HSE06 gives SnGe2Si2 (C2/m) a theoretical energy band gap of 0.8 eV.

LAK gives the Au_Ag defect in AgSnBi (No. 216) (25% Au) (remark: doubtful) a N(E) within ~0.4 eV of EF of 0.349 states/eV per atom.

r²SCAN-L gives ScHfGe4 (No. 38) (remark: doubtful: it includes the strain energy of another functional's geometry) a formation enthalpy of -0.5 eV per atom.

HSE06 predicts that the O_i^{0} defect in perovskite LaZrNO2 (40-atom cell) has a theoretical widest gap in the density of states around EF of 2.964 eV and a theoretical energy separation between the highest filled and lowest empty states of 2.964 eV. In the lab, undoped LaZrNO2 (Pnma) shows a band gap of 2.8 eV.

PET-OMat-S (machine-learned potential) predicts that the P_Te defect in rock-salt gallium(II) telluride (No. 225) (1 in 16) has a ΔE_sub of 0.5 eV.

MACE-MPA-0 (machine-learned potential) predicts that Sc5Ni4Zn(1 0 1) (No. 123) (12.4 Å film) has a surface energy per unit area of 1.6 J/m^2.

PBEsol+DMFT predicts that PdPt2NiGe2 (No. 156) has a maximum long-time d-shell magnetic moment in the paramagnetic phase of 0.050 Bohr magnetons, an instantaneous d-shell moment (maximum over sites) of 0.964 Bohr magnetons and an effective mass enhancement of 1.113.

HSE06 predicts that a (100) film of VTaC2 (about 13 Å thick, with W for the outermost V) has a N(E) within ~0.2 eV of EF of 0.348 states/eV per atom.

r²SCAN+D3(BJ) gives a neutral S vacancy (next to 3 In and 1 Sn) in Sn2In3AuS8 (R3m) (28-atom cell) a N(E) within ~0.4 eV of EF of 0.096 states/eV per atom.

r2SCAN predicts that the Ti_Mg^{0} defect in MgTi3Co4 (No. 166) (32-atom cell, from the pure elements) (remark: doubtful: it includes the strain energy of another functional's geometry) has a defect formation energy of -1.0 eV.

LDA predicts that a neutral C interstitial in VMo2 (I4/mmm) (27-atom cell, Mo-rich) (remark: doubtful: it includes the strain energy of another functional's geometry) has a defect formation energy of -0.1 eV.

HSE06 predicts that Mg2SbAsTe4Br2 (No. 8) has a mixing energy relative to MgSbTe2Br and MgAsTe2Br in the C2/m structure of 1.819 meV/atom.

PBEsol gives Co4PdNi3(0 1 0) (No. 12) (5.0 Å film) a surface energy per unit area of 2.6 J/m^2.

HSE06 gives the Lu_In defect in AgInTe2 (silver indium ditelluride) (No. 122) (1 in 8) a theoretical widest gap in the density of states around EF of 1.173 eV and a theoretical energy separation between the highest filled and lowest empty states of 1.173 eV. Experiment gives undoped AgInTe2 (I-42d) a band gap of 1.03 eV.

HSE06 gives Zr3Co2PdAl3 (No. 189) a theoretical energy band gap of 0.0 eV.

PBEsol predicts that the S_N defect (next to 1 Mg and 3 Sc) in MgSc6SnN8 (No. 111) (1 in 16) has a theoretical widest gap in the density of states around EF of 1.481 eV and a theoretical energy separation between the highest filled and lowest empty states of 0.000 eV.